Simulation summary

formula & symmetry & case & theory & remark & volume per atom [Å³/atom] & observed \\
\hline
monoclinic Al3InS6 & Cm & +3% (001) biaxial strain & r2SCAN+D4 & - & 26.3 & - \\
hexagonal La2AgCuSi2 & P-6m2 & - & r²SCAN & - & 22.6 & - \\
trigonal NbWMo & P3m1 & - & MS-PBEl & - & 16.3 & - \\
cubic ZrCu2Ga & Fm-3m & - & r2SCAN+rVV10+SOC & - & 14.6 & - \\
Ta3V2 & Fmmm & - & HSE & - & 16.2 & - \\
monoclinic In4SnO8 & C2/m & - & HSE & - & 14.4 & - \\
trigonal Zn3Ga2 & P-3m1 & - & MS-B86bl & - & 17.5 & - \\
rock-salt ScN & Fm-3m & - & DFT-LDA & - & 10.9 & volume = 10.94 Å³/atom (diffraction) \\
rhombohedral RbCrTe2 & R3m & - & GGA-PBEsol & - & 29.6 & - \\
hexagonal HfZn2 & P6/mmm & - & DFT-LDA & - & 15.6 & HfZn2 (Fd-3m): volume = 16.34 Å³/atom (diffraction) \\
monoclinic TaV5N3 & Cm & - & PET-OMat-S (machine-learned potential) & - & 11.1 & - \\
tetragonal WPt2Ni & I-4m2 & - & r²SCAN & - & 14.1 & - \\
monoclinic CaCdAg4S4 & C2/m & - & AM05 & - & 19.7 & - \\
tetragonal MoFe2AlN & P4/mmm & - & r²SCAN & - & 11.8 & - \\
trigonal Al2AsSb & P3m1 & -2.4% (10-10) biaxial strain & DFT-LDA & - & 24.5 & - \\
cubic CdSrMgMoO6 & F-43m & - & MS0 & - & 12.1 & - \\
trigonal Cr2Fe & P-3m1 & at 2.5 GPa & r²SCAN & doubtful & 12.0 & - \\
tetragonal WMoPt4 & P4/mmm & uniaxial strain ε = +0.8% along [001] & r²SCAN & - & 15.3 & - \\
rhombohedral CoPtGe2Si2 & R-3m & - & PET-OMat-S (machine-learned potential) & - & 15.7 & - \\
Co2AsPO8 & P-1 & - & r2SCAN+rVV10 & - & 9.8 & - \\
HfZrAuCu & Cmm2 & - & r2SCAN+rVV10 & - & 18.1 & - \\
tetragonal Cs2AlH5 & P4/mmm & - & PBEsol+D3(BJ) & - & 17.9 & - \\
Hf2PbC & P63/mmc & - & HSE & - & 17.9 & - \\
PtSnSb & Pmn21 & - & r2SCAN+rVV10 & - & 23.2 & - \\
Ti2RuZn & P4/mmm & +2% uniaxial strain along [001] & HSE & - & 14.9 & - \\
tetragonal NbPt2 & I4/mmm & - & vdW-DF & - & 17.1 & NbPt2 (Immm): volume = 15.60 Å³/atom (diffraction) \\
orthorhombic CaYAg2Ga4 & Amm2 & - & r²SCAN & - & 19.6 & - \\
La2CuGe & Fm-3m & - & AM05 & - & 24.4 & - \\
orthorhombic CdMgSTe & Pmm2 & -0.75% (100) biaxial strain & DFT-LDA & - & 27.7 & - \\
trigonal Nb3VP4 & P3m1 & - & DFT-LDA & - & 14.9 & - \\
tetragonal LaScS2 & P4/mmm & - & GGA-PBEsol & - & 21.4 & - \\
rhombohedral Mg6CdO7 & R-3m & - & WC & - & 10.0 & - \\